DFT results

PET-OMat-S (machine-learned potential) predicts that VTa2Si6 (space group C222) (remark: without LO-TO splitting) has a highest optical phonon frequency at Γ of 420 1/cm.
PBEsol predicts that WNbC (space group P3m1) has a Debye temperature from elastic wave velocities of 506.8 K.
PBEsol predicts that silver copper sulfide (space group Cmcm) has a lattice parameter along the a axis of 3.916 angstrom, a lattice constant b of 6.753 angstrom, a unit-cell edge length c of 8.056 angstrom, a theoretical density of 6.343 g/cm³ and an average nearest-neighbour interatomic distance of 2.304 angstrom. As measured, AgCuS (Cmcm) has a = 4.06, b = 6.66, c = 7.99 Å (diffraction, on the paper's own axes) and a density of 6.26 g/cm³ (stromeyerite).
PBE predicts that CoIr (space group P63/mmc) (+2.4% isotropic strain within the (0001) plane) (remark: not the ground state) has a strain along the (0001) plane normal of -1.153 %.
PET-OMAD-S (machine-learned potential) gives Hg3Zn3S3TeSe2 (space group P31m) (remark: without LO-TO splitting) a highest optical phonon frequency at Γ of 294 1/cm.
PBEsol predicts that LuNi4Sn (space group F-43m) (+1% biaxial strain in the (001) plane) has a mean density of states in a window of roughly ±0.2 eV centred on EF of 0.849 states/eV per atom, a strain energy Es of 1.548 meV atom⁻¹ and a mean in-plane stress σ∥ (positive = tensile) of 1.882 GPa.
PBEsol predicts that FeSi-type ruthenium monosilicide (space group P213) (-0.75% isotropic strain within the (001) plane) (remark: without LO-TO splitting) has a highest optical phonon frequency at Γ of 450 1/cm.
LDA predicts that TaNbSb2 (space group Imm2) has a theoretical density of 10.54 g/cm³, an average nearest-neighbour interatomic distance of 2.759 angstrom, a lattice parameter along the a axis of 3.664 angstrom, a lattice constant b of 3.690 angstrom, a unit-cell edge length c of 12.06 angstrom and an average Sb-site bond length (6 nearest neighbors) of 2.767 angstrom.
MACE-MPA-0 (machine-learned potential) predicts that HgCdSTe (space group R3m) has an elastic stiffness c44 of 11.30 GPa, a Poisson's ratio (Voigt–Reuss–Hill average) of 0.344, an aggregate compressional wave velocity VP of 2.991 km s⁻¹, a transverse acoustic velocity vT in polycrystalline form of 1.461 km s⁻¹ and a Debye temperature from elastic wave velocities of 154.1 K.
LDA predicts that EuZnSiSe4 (space group Ama2) has an average volume per atom of 23.6 Å³/atom.
PBEsol predicts that Ge2N2O (space group Imm2) (remark: doubtful: it includes the strain energy of another functional's geometry) has a ΔE relative to Cmc21 of 24.92 meV atom⁻¹.
PBE gives RuCr2PdP4 (space group P-3m1) (ε_biax = +2.4% in the (0001) plane, all other strains zero) an average nearest-neighbour interatomic distance of 2.395 angstrom, a minimum first-shell distance around P of 2.341 angstrom and a longest P bond length in the first coordination shell of 2.604 angstrom.
GLLB-SC gives β-sodium disulfide (space group P63/mmc) a conduction-band effective mass of 0.59 m0.
PBEsol gives Co3Ta (space group R-3m) (at p = 10 GPa) an average volume per atom of 11.1 Å³/atom. Experiment gives Co3Ta (R-3m) at ambient pressure a volume of 12.21 Å³/atom (diffraction).
PBE predicts that hexagonal tungsten carbide (+1.5% isotropic strain within the (0001) plane) has a strain along the (0001) plane normal of -0.519 %.
PBE gives Ca2OsCuO6 (space group Fm-3m) a magnetization M of 0.26 μB/atom.
PET-MAD-S 1.6 (machine-learned potential) gives Y2Se2HI (space group Pmm2) (remark: without LO-TO splitting) a highest optical phonon frequency at Γ of 1262 1/cm.
SCAN gives lithium iodide (space group Fm-3m) a computed Eg (direct) of 5.098 eV. In experiments on it, the band gap is 6.1 eV (rock salt, mostly low-temperature values).
LAK gives GaIn2W2C (space group Amm2) a mean density of states in a window of roughly ±0.2 eV centred on EF of 0.458 states/eV per atom.
LDA predicts that GaAlO3 (space group R32) has a conduction-band effective mass of 0.32 m0.
PET-MAD-S 1.6 (machine-learned potential) predicts that BiCuCs2Cl6 (space group P4/mmm) has an isotropic shear modulus μ (Hill approximation) of 12.64 GPa, a Hill-averaged Young's modulus of 33.28 GPa, an elastic stiffness c11 of 58.17 GPa, an elastic stiffness c12 of 17.52 GPa, an elastic stiffness c13 of 20.87 GPa and an elastic stiffness c33 of 40.08 GPa.
r²SCAN gives W3Cr2Ba6O18 (space group R-3m) a maximum local spin moment of 2.800 μ_B.
r²SCAN gives Al3In2P2As3 (space group R3m) a reciprocal of the direction-averaged inverse hole effective mass of 0.271 m0.
PBE predicts that L12 Pt3Ti (space group Pm-3m) (-0.5% isotropic strain within the (110) plane) (remark: doubtful: the k-mesh, or the interpolation on it, may be too coarse) has a mean density of states in a window of roughly ±0.2 eV centred on EF of 0.333 states/eV per atom.
LDA predicts that NaGe5 (space group P-421m) (-2% [110] uniaxial strain) has a mean density of states in a window of roughly ±0.4 eV centred on EF of 0.193 states/eV per atom and a uniaxial stress (tension positive) of -2.795 GPa.
PBE+D3(BJ) predicts that Sn3S2Se4 (space group R3) has a bulk modulus B of 35 GPa.
r²SCAN gives Sn2Si3CGe4 (space group Imm2) a formation energy of 0.29 eV per atom.
PBE gives L10 MnPd (space group P4/mmm) (+1.8% shear strain between [100] and [001]) an average nearest-neighbour interatomic distance of 2.700 angstrom, a minimum first-shell distance around Mn of 2.700 angstrom and a longest Mn bond length in the first coordination shell of 2.842 angstrom.
PBE gives Ta3NbO10 (space group Pm) (+4.5% shear strain between [100] and [001]) (remark: doubtful: the differences between the cells may be largely numerical noise or rounding) a conduction-band effective mass of 0.65 m0.
PBEsol gives Sn8AuPd (space group C222) a lattice parameter along the a axis of 6.463 angstrom, a lattice constant b of 11.51 angstrom, a unit-cell edge length c of 6.499 angstrom, a theoretical density of 8.608 g/cm³ and an average nearest-neighbour interatomic distance of 2.794 angstrom.
PBE+D3(BJ) predicts that BiSbTe3 (space group R3m) has a lattice parameter along the a axis of 4.330 angstrom, a unit-cell edge length c of 30.04 angstrom, a theoretical density of 7.287 g/cm³ and an average nearest-neighbour interatomic distance of 3.063 angstrom.
r²SCAN predicts that CuAl2 (space group P4/mmm) has a mean density of states in a window of roughly ±0.2 eV centred on EF of 0.266 states/eV per atom.